TiZrO4 (space group R-3m), at 5 GPa
functional: PET-OMat-S (machine-learned potential)
cell volume per atom: 10.1 Å3/atom

Dy2IrNi (space group Fm-3m)
functional: r2SCAN
cell volume per atom: 19.3 Å3/atom

YPtBi (space group F$\bar{4}$3m)
functional: PET-OMat-S (machine-learned potential)
cell volume per atom: 25.6 Å3/atom

MnFe$_2$Ni$_9$ (space group P4/mmm), -0.5% biaxial strain in the (001) plane
functional: MEAM (force field)
cell volume per atom: 11.2 Å3/atom

Bi$_2$S$_3$ (space group R$\bar{3}$m)
functional: PBEsol+D3(BJ)
cell volume per atom: 24.3 Å3/atom
measured: Bi2S3 (Pnma): volume 25.11 Å³/atom (diffraction)

CrB$_4$ (space group Immm), +1% biaxial strain in the (010) plane
functional: PET-OMAD-S (machine-learned potential)
cell volume per atom: 7.4 Å3/atom
measured: unstrained CrB4 (Immm): volume 7.45 Å³/atom (diffraction)

ordered GaP$_{0.75}$As$_{0.25}$ (space group Amm2)
functional: PBE+D3
cell volume per atom: 21.1 Å3/atom

ordered In$_{0.5}$Al$_{0.5}$O (space group I4mm), at 8 GPa
functional: r2SCAN+D3(BJ)
cell volume per atom: 14.0 Å3/atom

VZn$_3$ (space group Pm$\bar{3}$m)
functional: PBE
cell volume per atom: 13.9 Å3/atom
measured: volume 14.24 Å³/atom (diffraction)

LaInScAlO$_6$ (space group I$\bar{4}$)
functional: PBEsol
cell volume per atom: 11.4 Å3/atom

Na$_2$TaNbO$_6$ (space group C2)
functional: r2SCAN
cell volume per atom: 13.4 Å3/atom

LuPtIn$_2$ (space group P4/mmm)
functional: PBEsol
cell volume per atom: 20.3 Å3/atom

WMo2S6 (space group Cm), +0.75% uniaxial strain along [010]
functional: MACE-MPA-0+D3(BJ) (machine-learned potential)
cell volume per atom: 17.7 Å3/atom

CuZn$_3$ (space group P6$_3$/mmc)
functional: PBE
cell volume per atom: 13.8 Å3/atom

L12 Pt$_3$In
functional: MS2
cell volume per atom: 15.8 Å3/atom
measured: volume 15.86 Å³/atom (diffraction)

Sb$_2$Te$_3$ (space group R$\bar{3}$m), at 1.5 GPa
functional: PBE+D3(BJ)
cell volume per atom: 30.2 Å3/atom
measured: Sb2Te3 (R-3m) at ambient pressure: volume 31.24 Å³/atom (diffraction)

Mg2CuGeO4 (space group Cm), +0.75% uniaxial strain along [001]
functional: optB88-vdW
cell volume per atom: 10.7 Å3/atom

Te$_2$MoO$_9$ (space group P4/mmm)
functional: LDA
cell volume per atom: 13.4 Å3/atom

Sr$_4$In$_2$PN (space group Amm2), -1% uniaxial strain along [100]
functional: PET-OMAD-S (machine-learned potential)
cell volume per atom: 28.9 Å3/atom

Cu$_3$TeS$_3$Cl (space group R3m)
functional: CHGNet 0.3.0 (machine-learned potential)
cell volume per atom: 20.5 Å3/atom
measured: volume 20.34 Å³/atom (293 K, diffraction)

SrHgPBr (space group Pmm2)
functional: r2SCAN
cell volume per atom: 30.9 Å3/atom

CuPt-ordered InP$_{0.5}$As$_{0.5}$
functional: GFN1-xTB (tight binding)
cell volume per atom: 27.2 Å3/atom

NaSbF$_6$ (space group Fm$\bar{3}$m)
functional: PBEsol
cell volume per atom: 18.6 Å3/atom
measured: volume 17.13 Å³/atom (diffraction)

In2Sb2Se3Te3 (space group Imm2), -2% uniaxial strain along [001]
functional: PBEsol
cell volume per atom: 27.3 Å3/atom

cristobalite-type BAsO$_4$, +1.5% biaxial strain in the (110) plane
functional: PET-OMat-S (machine-learned potential)
cell volume per atom: 12.3 Å3/atom
measured: unstrained BAsO4 (I-4): volume 11.26 Å³/atom (diffraction)

Ta$_3$Al$_5$ (space group Pmmm)
functional: PBEsol
cell volume per atom: 16.0 Å3/atom

BaSrTi2O6 (space group P4mm), +3% biaxial strain in the (001) plane
functional: rSCAN
cell volume per atom: 12.8 Å3/atom

tausonite (SrTiO$_3$), at 2 GPa
functional: PBEsol
cell volume per atom: 11.7 Å3/atom
measured: SrTiO3 (Pm-3m) at ambient pressure: volume 11.85 Å³/atom (diffraction)

MgLu$_2$O$_4$ (space group I4/mmm)
functional: SevenNet-l3i5 (machine-learned potential)
cell volume per atom: 11.7 Å3/atom

NbMo$_2$ (space group P$\bar{3}$m1)
functional: PBE
cell volume per atom: 16.4 Å3/atom

TaIrAl$_2$ (space group I$\bar{4}$m2), -1.2% uniaxial strain along [110]
functional: MACE-MPA-0 (machine-learned potential)
cell volume per atom: 15.3 Å3/atom

HgGeSb2 (space group R3m), -0.8% uniaxial strain along [0001]
functional: PBEsol
cell volume per atom: 31.5 Å3/atom